Calculated properties

Crystal  Space group  System  experiment  Theory  Remark  Result
AlGa2N3  Imm2  biaxially strained by -1% in the (001) plane  -  DFT-PBEsol  -  atomic volume 11 A^3/atom
AsSeI  P21/m  -  -  HSE06+D3(BJ)  -  minimum optical phonon frequency ω_min at the Γ point (imaginary modes negative) 43.66 cm⁻¹
Al2Fe  Fmmm  -  Al2Fe (P-1): formation enthalpy -18.9 kcal/mol (298 K)  DFT-PBEsol  -  formation energy -0.3 eV atom⁻¹
CsRb2Au3Sb2  R-3m  -  -  MS0  -  theoretical min. direct gap 1.314 eV
OsSc2Zn3  P4/mmm  -  -  DFT-r2SCAN  -  ρ_calc 7.979 g/cc; mean distance to the closest neighbouring atom 2.728 Å; lattice parameter a 3.270 Å; unit-cell parameter c 9.270 Å; avg. NN distance at the Zn site (12 neighbors) 2.892 Å
chalcopyrite BeSiN2  -  -  BeSiN2 (Pna21): volume 8.36 Å³/atom (diffraction)  PET-OMat-S (machine-learned potential)  -  atomic volume 8 A^3/atom
ordered W0.5Mo0.5Te2  R3m  -  -  r²SCAN+rVV10  without LO-TO splitting  top zone-centre optical mode 292 cm⁻¹
MgBaAsH  P3m1  -  -  optB88-vdW  -  formation energy -1.0 eV atom⁻¹
VCoSi  F-43m  +2.4% biaxial strain in the (001) plane, other dimensions held  -  DFT-r2SCAN  -  theoretical band gap 0.7 eV
MnTe  Cmc21  +2.4% axial strain in the [100] direction  unstrained MnTe (NiAs type, P63/mmc): band gap 1.3 eV  DFT-HSE06  -  theoretical band gap 3.0 eV
Ti3GaC  Pm-3m  -  -  PBEsol+DMFT  -  long-time d-shell moment in the paramagnet (maximum over sites) 0.145 μB; largest instantaneous d-shell moment m_inst 1.598 μB; quasiparticle mass renormalisation 1.204
ZnHf5  P-62m  -  -  PET-OMAD-S (machine-learned potential)  without LO-TO splitting  top zone-centre optical mode 149 cm⁻¹
MgS2O6  R3  -  -  rVV10  -  formation energy -1.6 eV atom⁻¹
SeO2  Ima2  -  -  DFT-r2SCAN  doubtful: it relaxed to a cell whose proportions differ from the given one's by over 8%  theoretical band gap 3.3 eV
AuGeAs  R3m  in the AuSiAs lattice  -  DFT-r2SCAN  -  minimum optical phonon frequency ω_min at the Γ point (imaginary modes negative) 66.84 cm⁻¹; mean electronic dielectric constant ε_∞ 11.88; directionally averaged long-wavelength refractive index 3.447
tetragonal NbLaO4  -  -  NbLaO4 (C2/c): refractive index 2.2 (at 589 nm, greatest principal value)  DFT-PBEsol  -  minimum optical phonon frequency ω_min at the Γ point (imaginary modes negative) 78.80 cm⁻¹; mean electronic dielectric constant ε_∞ 4.768; directionally averaged long-wavelength refractive index 2.183; birefringence (n_e − n_o) -0.050